Q: What does an optimally tuned hybrid give for BLiO$_4$Si (space group I$\bar{4}$, #82)?
A: The theoretical band gap is 10.7 eV.

Task: estimate the r²SCAN result for gadolinium cobalt boride (GdCo$_2$B$_2$) (space group I4/mmm, #139).
Answer: shear modulus 108.9 GPa and Young's modulus 264 GPa

Q: What does HSE06+D3 give for AsO$_2$Tl (space group Cc, #9)?
A: The theoretical band gap is 3.1 eV.

Task: estimate the r2SCAN+U result for potassium nickel fluoride (K$_2$NiF$_6$) (space group Fm$\bar{3}$m, #225).
Answer: density 3.21 g/cm³ and energy above competing phases -106 meV/atom

Task: estimate the r²SCAN result for NaCaScF6 (space group P-3).
Answer: magnetic moment 0.0 μB/atom

Q: What does HSE06 give for potassium technetium chloride (KTcCl$_6$) (space group I$\bar{4}$, #82)?
A: The theoretical band gap is 0.6 eV.

Task: estimate the PBE result for intermetallic Cr$_3$Re (space group Pm$\bar{3}$n, #223).
Answer: density 11.20 g/cm³, cohesive energy 5.00 eV/atom and states at Fermi level 1.15 per eV per atom

Q: What does r²SCAN give for intermetallic SrCaSn (space group F$\bar{4}$3m, #216)?
A: The volume is 39 Å³/atom.
In experiments on SrCaSn (Pnma), the volume is 35.12 Å³/atom (diffraction).

Task: estimate the PBE result for cesium palladium arsenide (Cs$_2$PdAs$_2$) (space group Cmcm, #63).
Answer: density 5.10 g/cm³, energy above competing phases 213 meV/atom, cohesive energy 2.53 eV/atom and states at Fermi level 1.06 per eV per atom

Q: What does r²SCAN give for rubidium copper platinum oxide (Rb$_2$CuPtO$_4$) (space group Cmmm, #65)?
A: The volume is 15 Å³/atom.

Task: estimate the r²SCAN result for titanium vanadium antimonide (TiVSb) (space group P6$_3$/mmc, #194).
Answer: volume 18 Å³/atom

Task: estimate the r²SCAN result for rubidium strontium copper carbide (RbSrCuC$_4$) (space group R3m, #160).
Answer: volume 27 Å³/atom

Task: estimate the HSE06 result for lithium zirconium chloride (Li$_2$ZrCl$_6$) (space group P$\bar{3}$1m, #162).
Answer: theoretical band gap 4.5 eV

Q: What does r2SCAN+U give for K2MnV2O7 (space group R-3m)?
A: The volume is 18 Å³/atom.

Task: estimate the r2SCAN+rVV10 result for ordered K$_{2.5}$Na$_{0.5}$P (space group P$\bar{6}$m2, #187).
Answer: volume 32 Å³/atom

Task: estimate the r²SCAN result for CsBaLaWO6 (space group R3).
Answer: density 7.02 g/cm³, energy above competing phases 64 meV/atom and cohesive energy 6.03 eV/atom

Q: What does r²SCAN give for F$_6$PtSrXe$_2$ (space group Fm$\bar{3}$m, #225)?
A: The magnetic moment is 0.0 μB/atom.

Task: estimate the r2SCAN+rVV10 result for thallium aluminum chromium fluoride (TlAlCrF$_7$) (space group Cmcm, #63).
Answer: density 4.93 g/cm³ and cohesive energy 4.81 eV/atom

Q: What does r²SCAN give for intermetallic Co$_4$Be (space group P$\bar{3}$m1, #164)?
A: The magnetic moment is 0.0 μB/atom.

Task: estimate the diffusion Monte Carlo on cohesion (with LDA's fixed nodes, against r2SCAN) result for NaMgI3 (space group R-3).
Answer: correction by diffusion Monte Carlo to the cohesive energy 0.08 eV per atom

Q: What does r²SCAN give for cesium silver iron fluoride (CsAgFeF$_6$) (space group C2/c, #15)?
A: The density is 4.43 g/cm³, the energy above competing phases is -1 meV/atom and the cohesive energy is 3.83 eV/atom.

Task: estimate the r2SCAN+rVV10 result for NdIr6B2C (space group I4/mmm).
Answer: volume 13 Å³/atom

Q: What does vdW-DF-cx give for cotunnite-type CaCl$_2$ (space group Pnma, #62)?
A: The formation energy is -2.6 eV/atom.
Experimentally, CaCl2 (hydrophilite, Pnnm) has a formation enthalpy of -795.8 kJ/mol (298.15 K).

Task: estimate the PBE result for TbPd2AgIn2 (space group P-3m1) (remark: 4f moments left out).
Answer: magnetic moment 0.0 μB/atom